Task: estimate the DFT-r2SCAN result for ScGdO₂ in No. 166 (on the lattice of LuScO2).
Answer: magnetization M 1.74 μ_B/atom

Task: estimate the SCAN+rVV10 result for AlFeCr₂ in No. 47 (-2.4% biaxial strain in the (001) plane) (remark: doubtful).
Answer: magnetization M 0.19 μ_B/atom

Q: What does DFT-HSE06 give for VNiF₆ in No. 148 (on the lattice of NiWF6)?
A: The magnetization M is 0.38 μ_B/atom.

Q: What does DFT-HSE06 give for NiPd₅ in No. 123?
A: The magnetization M is 0.54 μ_B/atom.

Task: estimate the DFT-PBEsol result for Mn₅Si in No. 65 (at 4 GPa).
Answer: magnetization M 0.49 μ_B/atom

Task: estimate the DFT-PBEsol result for Cr₂Ba₃S₆ in No. 139.
Answer: magnetization M 0.55 μ_B/atom

Task: estimate the DFT-r2SCAN result for NiVCaAs₂ in No. 119.
Answer: magnetization M 0.25 μ_B/atom

Task: estimate the DFT-r2SCAN result for TiCo2Al in Fm-3m (on the lattice of TiAg2Al) (remark: doubtful).
Answer: magnetization M 0.44 μ_B/atom
When unstrained TiCo2Al (L2_1, Fm-3m) is measured, the saturation moment per atom is 0.175 μB.

Q: What does PBEsol+SOC give for MnCo2CuN in P4/mmm?
A: The magnetization M is 0.98 μ_B/atom.

Task: estimate the PBEsol+SOC result for PtPO₂F₆ in No. 65.
Answer: magnetization M 0.08 μ_B/atom

Q: What does DFT-PBEsol give for AlCo₃Mn₂ in No. 65 (+2.25% biaxial strain in the (100) plane, other dimensions held)?
A: The magnetization M is 1.34 μ_B/atom.

Q: What does PBEsol+SOC give for Mn₇Co in No. 225 (remark: doubtful)?
A: The magnetization M is 0.00 μ_B/atom.

Task: estimate the DFT-PBEsol result for Co₂YSiAs in No. 107 (on the lattice of YCo2SiP).
Answer: magnetization M 0.06 μ_B/atom

Q: What does v2-sregTM give for MoKCl₆ in No. 148?
A: The magnetization M is 0.12 μ_B/atom.

Q: What does PBEsol+SOC give for AlTiRu in No. 107 (+2.25% shear strain between [110] and [001])?
A: The magnetization M is 0.24 μ_B/atom.

Task: estimate the rev-vdW-DF2 result for B35 FeGe (-1.2% uniaxial strain along [1-100]).
Answer: magnetization M 0.69 μ_B/atom
In the lab, unstrained FeGe (B20, P213) shows a saturation moment per atom of 0.5 μB (bulk, field-saturated helimagnet).

Q: What does DFT-PBEsol give for Nd3InN in Pm-3m?
A: The magnetization M is 2.13 μ_B/atom.

Task: estimate the r2SCAN+rVV10 result for Pt₅PdCo₂ in No. 139 (-1.2% uniaxial strain along [001]).
Answer: magnetization M 0.77 μ_B/atom

Q: What does DFT-PBEsol give for NiPt₄Co in No. 123 (+0.75% uniaxial strain along [100])?
A: The magnetization M is 0.67 μ_B/atom.

Q: What does DFT-HSE06 give for Co2IrAl3 in P4/mmm?
A: The magnetization M is 0.17 μ_B/atom.

Task: estimate the DFT-PBEsol result for Mo2VC in P63/mmc.
Answer: magnetization M 0.16 μ_B/atom

Task: estimate the r2SCAN+rVV10 result for Mn₃Ta₂Si in No. 166.
Answer: magnetization M 0.64 μ_B/atom

Q: What does optPBE-vdW give for Ga₂Mn in No. 191?
A: The magnetization M is 0.00 μ_B/atom.

Q: What does TASK give for MoVSSe₃ in No. 156 (on the lattice of TaMoSSe3)?
A: The magnetization M is 0.17 μ_B/atom.

Task: estimate the DFT (LDA) result for MnCu in P4/mmm (on the lattice of MnPd).
Answer: magnetization M 0.00 μ_B/atom

Q: What does DFT-r2SCAN give for AlGdO₃ in No. 167?
A: The magnetization M is 1.40 μ_B/atom.

Q: What does HSE03 give for LaMn2Ge2N in Cmmm?
A: The magnetization M is 0.00 μ_B/atom.

Q: What does DFT-r2SCAN give for MnGa4 in Im-3m (+2% biaxial strain in the (001) plane, other dimensions held)?
A: The magnetization M is 0.00 μ_B/atom.

Task: estimate the optB88-vdW result for CoFe₂Ge in No. 123 (+1% biaxial strain in the (100) plane, other dimensions held).
Answer: magnetization M 1.32 μ_B/atom
Measurements on unstrained CoFe2Ge (F-43m) find a saturation moment per atom of 1.35 μB (polycrystal, 5 K, SQUID magnetometry at 5 T).

Task: estimate the DFT-r2SCAN result for CoMoTiHf in No. 99 (on the lattice of HfTiMoPt).
Answer: magnetization M 0.12 μ_B/atom

Q: What does rev-vdW-DF2 give for CoNiS₂ in No. 115 (remark: not the ground state)?
A: The magnetization M is 0.05 μ_B/atom.

Task: estimate the DFT-r2SCAN result for FeCu₂SiSe₄ in No. 42.
Answer: magnetization M 0.00 μ_B/atom